DFT results

Y3PSbAs (P4/mmm), 1 + 1 superlattice / r2SCAN meta-GGA / crystallographic density D_x: 5.282 g/cm3 / average distance from each atom to its closest neighbor: 2.891 angstrom / a-axis lattice constant: 4.188 angstrom / cell length c: 17.72 angstrom / mean Sb–neighbor distance (6 nearest neighbors): 2.989 angstrom / mean As–neighbor distance (6 nearest neighbors): 2.966 angstrom
Mn2Ga2Se5, sheet / r2SCAN+rVV10 (remark: not the ground state) / magnetization M: 1.11 Bohr magnetons per atom
TiS2 (I-42d) / r2SCAN meta-GGA (remark: doubtful) / directionally averaged hole effective mass (harmonic mean): 2.135 m₀
Pd2AgGa (P4/mmm) / r2SCAN+D3(BJ)-ATM / average DOS within approximately ±0.4 eV of the Fermi level: 0.279 states/eV per atom
Fe₂CoGe (F4̄3m, No. 216) / DFT (PBEsol) (remark: doubtful: two programs disagree under PBEsol) / power reflection coefficient at 589 nm: 61.43 % / extinction coefficient k at 589 nm: 3.845
LaCuAuGe₂ (I4̄m2, No. 119) / BLYP (remark: doubtful: it includes the strain energy of another functional's geometry) / ΔH_f: -0.41 eV/atom
USbSe (P4/nmm, No. 129) / DFT (PBEsol) / computed E_g: 0.00 eV
cubic BaZrO₃ / SCAN+rVV10 / mean atomic volume: 14.7 Å³/atom [experiment: volume 14.73 Å³/atom (diffraction)]
LaCN₂Cl (P2₁/m, No. 11) / r2SCAN meta-GGA / a-axis lattice constant: 5.340 angstrom / b-axis lattice constant: 4.028 angstrom / cell length c: 7.580 angstrom / crystallographic density D_x: 4.441 g/cm3 / average distance from each atom to its closest neighbor: 1.854 angstrom / β angle of the conventional unit cell: 100.5 deg [experiment: a = 5.33, b = 4.03, c = 7.545 Å (single crystal, 293 K, single-crystal X-ray diffraction, on the paper's own axes)]
MgAlB₄ (P6/mmm, No. 191), 2 + 2 superlattice / OFR2 / mean atomic volume: 9.0 Å³/atom
SnAsSe₃, free-standing 2D crystal / BEEF-vdW / work function φ: 5.47 eV
Nb₂Mo₂C₃ (R3̄m, No. 166), 2 + 2 superlattice / DFT (PBEsol) / ΔH_f: -0.25 eV/atom
Ca2AgMg (P21/m) / vdW-DF-cx / ΔH_f: -0.18 eV/atom
Mg₂TiGeO₆ (C2/m, No. 12), 1 + 1 superlattice / HSE06 hybrid DFT / mean Ge–neighbor distance (6 nearest neighbors): 1.906 angstrom / mean Ti–neighbor distance (6 nearest neighbors): 1.955 angstrom
L12 TiPt₃ (Pm3̄m, No. 221) / r2SCAN meta-GGA / mean atomic volume: 15.1 Å³/atom [experiment: volume 14.80 Å³/atom (diffraction)]
TiNb₄In (Amm2, No. 38) / DFT (PBEsol) / mean atomic volume: 17.8 Å³/atom
Y₁₀CP (R3̄m, No. 166), 1 + 1 superlattice / r2SCAN meta-GGA / crystallographic density D_x: 4.334 g/cm3 / average distance from each atom to its closest neighbor: 3.101 angstrom / a-axis lattice constant: 3.680 angstrom / cell length c: 91.36 angstrom / mean P–neighbor distance (6 nearest neighbors): 2.706 angstrom / mean C–neighbor distance (6 nearest neighbors): 2.509 angstrom
NiO₂, free-standing 2D crystal / HSE06+D3 / ionisation energy: 9.84 eV
Pd4Ag2ZnHg (Pmmm), 3 + 3 superlattice / HSE06 hybrid DFT / ΔH_f: -0.37 eV/atom
Cs₃CuAgI (P4/mmm, No. 123), 1 + 1 superlattice / DFT (PBEsol) / mean atomic volume: 41.5 Å³/atom
Ti₂CdAu (Pmm2, No. 25), 3 + 3 superlattice / r2SCAN meta-GGA / average DOS within approximately ±0.4 eV of the Fermi level: 0.708 states/eV per atom
FeCo₃Ga₂ (Cmmm, No. 65) / DFT-LDA (remark: doubtful: it includes the strain energy of another functional's geometry) / ΔH_f: -0.24 eV/atom
CsRbCu₂SSe (Amm2, No. 38), 1 + 1 superlattice / DFT (PBEsol) / mean atomic volume: 32.5 Å³/atom
GeP, free-standing 2D crystal / DFT-LDA / computed min. direct gap: 2.026 eV